Computed values

DFT-LDA predicts that a neutral vacancy on the S sublattice (V_{S}) (next to 3 Mo) in hexagonal ordered Mo0.5W0.5S2 (P-6m2, No. 187) (biaxially strained by +1.6% in the (0001) plane, supercell of 24 atoms, pure-element chemical potentials) (remark: doubtful: it includes the strain energy of another functional's geometry) has an E_f of 3.87 eV.
DFT-LDA gives the (010) surface of HfZrO4 (Pc) (5.2 Å film) (remark: doubtful: it includes the strain energy of another functional's geometry) an E_surf of 1.59 J m-2.
PET-OMAD-S (machine-learned potential) predicts that orthorhombic NiPdGe2 (Pmn21, No. 31) has a cell volume per atom of 14.6 Å^3/atom.
PET-OMAD-S (machine-learned potential) gives a nanosheet of ZrTe5 a formation energy from the elements of -0.49 eV/atom.
r2SCAN+rVV10 predicts that a neutral S vacancy (site 6 of 7) in Mo3ReS7Te (P3m1) (36-atom cell, from the pure elements) has an E_f of 3.28 eV.
PET-MAD-S 1.6 (machine-learned potential) gives a neutral vacancy on the P sublattice (V_{P}) in orthorhombic ordered TaAs0.5P0.5 (Imm2, No. 44) (36 atoms per supercell, pure elements as reference) an E_f of 4.45 eV.
DFT (PBEsol) gives the (1 0 0) surface plane of monoclinic CrWSi4 (C2/m, No. 12) (7.7 Å thick film) (remark: doubtful) an electronic density of states near the Fermi level (within about 0.2 eV) of 0.662 states/eV per atom.
DFT (PBEsol) gives a neutral vacancy on the Al sublattice (V_{Al}) (site 1 of 2) in monoclinic Al2SrBaAs2 (Pm, No. 6) (supercell of 24 atoms) an average outward relaxation of the first-neighbor shell around the defect of 0.037 Å and a largest displacement magnitude among host-lattice atoms of 0.409 Å.
DFT (PBEsol) gives the (0 1 0) surface plane of orthorhombic Sn2CuAu (Imm2, No. 44) (15.7 Å thick film) a ⟨d_NN⟩ of 2.628 Å, a vertical distance between the film's topmost and bottommost nuclei of 15.43 Å and a shortest interatomic distance of 2.460 Å.
DFT-LDA gives the (1 1 0) surface plane of tetragonal ordered Sc0.5Al0.5N (P4/mmm, No. 123) (6.5 Å thick film) a calculated band gap E_g of 1.25 eV.
r2SCAN meta-GGA gives hexagonal ordered Ta0.5Nb0.5C (P-6m2, No. 187) (remark: doubtful: it includes the strain energy of another functional's geometry) a formation energy from the elements of -0.26 eV/atom.
DFT (PBEsol) predicts that the (0 0 1) surface plane of cubic RuO2 (Pa-3, No. 205) (7.2 Å thick film) has a WF of 5.06 eV. As measured, RuO2 (tetragonal, P42/mnm) has a work function of 5.2 eV.
r2SCAN meta-GGA predicts that the (0 1 0) surface plane of orthorhombic SnSi5 (Imm2, No. 44) (H-passivated thin film, t = 5.9 Å) has an electron affinity (EA) of 3.12 eV.
PET-OMat-S (machine-learned potential) gives the (11-20) surface plane of rhombohedral InBNP (R3m, No. 160) (6.8 Å thick film) an E_surf of 0.90 J m-2.
HSE03 predicts that In3Al2PAs4 (Cm) has a calculated smallest direct gap of 1.085 eV.
PET-OMat-S (machine-learned potential) predicts that a neutral vacancy on the Mo sublattice (V_{Mo}) (site 2 of 2) in monoclinic ordered W0.5Mo0.5N (Cm, No. 8) (24 atoms per supercell, pure elements as reference) has an E_f of -1.02 eV.
DFT (PBEsol) predicts that TiSiC2 (P-4m2) has a crystal density of 3.568 g cm⁻³, a ⟨d_NN⟩ of 1.937 Å, an average distance from Si to its 4 nearest neighbors of 1.910 Å and an average distance from Ti to its 4 nearest neighbors of 2.018 Å.
DFT-LDA gives the (1 1 1) surface plane of beta-PbF2 (13.8 Å thick film) a VBM depth below vacuum of 7.09 eV.
MACE-MPA-0 (machine-learned potential) predicts that a neutral native Ge interstitial (Ge_{i}) in orthorhombic Si6C5Ge (Pmm2, No. 25) (48 atoms per supercell, pure elements as reference) has an E_f of 4.51 eV.
optB86b-vdW gives a (100) film of WMoSi4 (about 8 Å thick ({001} on the underlying tetragonal axes)) a WF of 4.65 eV.
PBE0@PBE predicts that the (100) surface of orthorhombic MgSiN2 (Pna21) (13.3 Å film) has a calculated band gap E_g of 4.22 eV. Experimentally, bulk MgSiN2 (wurtzite-type superstructure, orthorhombic, Pna21) has a band gap of 5.6 eV (powder, X-ray absorption and emission spectroscopy).
HSE06 hybrid DFT gives Pb replacing In (Pb_{In}) (site 4 of 4) in trigonal ordered InSe0.75S0.25 (P3m1, No. 156) (+1% equibiaxial strain parallel to (0001), Pb doping level 25%) (remark: doubtful) a total spin magnetic moment of the cell of 0.007 μ_B and a largest single-site spin moment (m_max) of 0.001 μ_B.
SCAN gives orthorhombic TlNiFeTeS (C2221, No. 20) (remark: not the ground state) a total magnetic moment per atom of 0.67 μB per atom.
PBE+D3(BJ) gives a nanosheet of monoclinic SbNbSe4 (P2/m, No. 10) (thickness of 2 layers) an electronic density of states near the Fermi level (within about 0.2 eV) of 0.192 states/eV per atom.
DFT (PBEsol) predicts that the (1 0 0) surface plane of tetragonal AlIn2Sb3 (I-4m2, No. 119) (6.8 Å thick film) (remark: doubtful) has a WF of 4.66 eV.
r2SCAN meta-GGA gives B replacing C (B_{C}) in trigonal NbTiCN (P3m1, No. 156) (doped with 25% boron) an electronic density of states near the Fermi level (within about 0.4 eV) of 0.630 states/eV per atom.
DFT (PBEsol) predicts that a slab model of the (100) surface of ZnO (thickness ~11 Å, Cd replacing the outermost Zn atoms) has an electron affinity (EA) of 4.93 eV.
DFT (PBEsol) gives a neutral vacancy on the Nb sublattice (V_{Nb}) in A15 Nb3Ge (Pm-3n, No. 223) (supercell of 32 atoms) (remark: doubtful: the average over energy may be far from the value at the Fermi level itself, and can even change the other way) an electronic density of states near the Fermi level (within about 0.4 eV) of 0.927 states/eV per atom.
DFT (PBE) gives the (100) surface of rutile WO2 (P42/mnm) (7.5 Å film) an E_surf of 1.54 J m-2.
PBE+SOC gives a slab model of the (001) surface of NiHf (thickness ~10 Å, Zr replacing the outermost Hf atoms) an electronic density of states near the Fermi level (within about 0.2 eV) of 0.807 states/eV per atom.
SevenNet-0 (machine-learned potential) gives tetragonal Cd2MgCu3P4 (P-42m, No. 111) (remark: doubtful: the cell and its end members may not have kept one structure) a mixing enthalpy with respect to P-43m Cu3Cd3P4 and P-43m Cu3Mg3P4 of 3.082 meV atom⁻¹.
PBE+D3 predicts that Sb replacing Te (Sb_{Te}) (site 2 of 5) in rhombohedral In7Te10 (R32, No. 155) (sublattice concentration 1/20) has a calculated largest energy gap near the Fermi level of 0.983 eV and a calculated energy separation between the highest filled and lowest empty states of 0.000 eV.